Simulation summary

As measured, CuO (C2/c) has a volume of 9.85 Å³/atom (diffraction). CuO (space group P42/mmc) was studied in BLYP, where its volume per atom equals 11.7 Å³/atom. HgPb5Se3Te3 (space group P3m1) was studied in GGA-PBEsol (remark: doubtful: the cell is unstable against strain in DFT), where its C11 equals 36.74 GPa, its C12 equals 76.36 GPa, its C13 equals 40.83 GPa, its C33 equals 67.86 GPa and its C44 equals -25.05 GPa. Within r²SCAN, Ba3InO4F (space group I4/mcm) is found to have a ΔH_f of -2.78 eV per atom. Al2Ag2La (space group I4/mmm) ((110)-plane biaxial strain: +0.75%) was studied in PET-MAD-S 1.6 (machine-learned potential) (remark: doubtful: it relaxed to a cell whose proportions differ from the given one's by over 8%; without LO-TO splitting), where its highest phonon wavenumber at q = 0 (without LO–TO splitting) equals 330 cm⁻¹. Hg2Li2RbCsTe4 (space group Cmm2) was studied in r²SCAN, where its calculated density equals 5.252 g/cm³, its mean NN distance equals 2.949 Å, its cell length a equals 6.642 Å, its unit-cell edge length b equals 15.78 Å, its c-axis length equals 6.903 Å and its mean separation ⟨d⟩ between cesium and its 16 closest neighbors equals 4.274 Å. Within GGA-PBEsol, Co3Ru3NbTa (space group P4mm) (remark: without LO-TO splitting) is found to have a highest phonon wavenumber at q = 0 (without LO–TO splitting) of 242 cm⁻¹. BiAl2NaO6 (space group R3) (at the lattice parameters of NaTi2BiO6) was studied in HISS, where its theoretical E_gap equals 2.47 eV. ScLu2S4 (space group Cm) was studied in SevenNet-l3i5 (machine-learned potential), where its bulk modulus K equals 60 GPa. Within PBE0, Hg3SSe2 (space group P3m1) (-0.8% strain applied along the [11-20] axis) (remark: doubtful: the k-mesh, or the interpolation on it, may be too coarse) is found to have a theoretical E_gap of 0.52 eV. AlRbS2 (space group Ama2) was studied in SG4, where its total (electronic + ionic) dielectric constant equals 9.3. Within LDA, SnPdSc (space group F-43m) (remark: without LO-TO splitting) is found to have a highest phonon wavenumber at q = 0 (without LO–TO splitting) of 216 cm⁻¹. Pt3Mg2As (space group R-3m) was studied in GGA-PBEsol, where its density of states N(E) averaged over approximately E_F ± 0.2 eV equals 0.319 states/eV per atom, its VRH shear modulus G equals 61.14 GPa, its Hill-averaged Young's modulus equals 162.0 GPa, its C11 equals 262.5 GPa, its C12 equals 102.0 GPa and its C13 equals 94.26 GPa. Within r²SCAN, Al2In3As3Sb2 (space group R3m) (under biaxial strain of +3% in the (10-10) plane, other dimensions fixed) is found to have a softest optical mode frequency at q = 0 (negative if unstable) of 31.87 cm⁻¹. GaCoSc2 (space group P4/mmm) was studied in GGA-PBEsol, where its calculated density equals 5.513 g/cm³, its mean NN distance equals 2.735 Å and its mean separation ⟨d⟩ between gallium and its 12 closest neighbors equals 2.965 Å. AlMg2LiSe4 (space group I-4) was studied in PET-MAD-S 1.6 (machine-learned potential), where its C44 equals 26.27 GPa, its Poisson's ratio ν_H in the Hill approximation equals 0.308, its isotropic aggregate V_P equals 4.572 km s⁻¹, its transverse wave speed c_T in a polycrystalline solid equals 2.409 km s⁻¹ and its Θ_D (elastic) equals 275.6 K. Within GGA-PBEsol, GaInO3 (space group R32) is found to have a softest optical mode frequency at q = 0 (negative if unstable) of 128.9 cm⁻¹, a lattice thermal conductivity at 300 K, averaged over x, y and z of 8.673 W/mK, a lattice thermal conductivity perpendicular to the c axis at 300 K of 8.916 W/mK, a c-axis lattice thermal conductivity at 300 K of 8.188 W/mK and a direction-averaged lattice contribution to the thermal conductivity at 300 K with every element isotopically pure of 8.694 W/mK.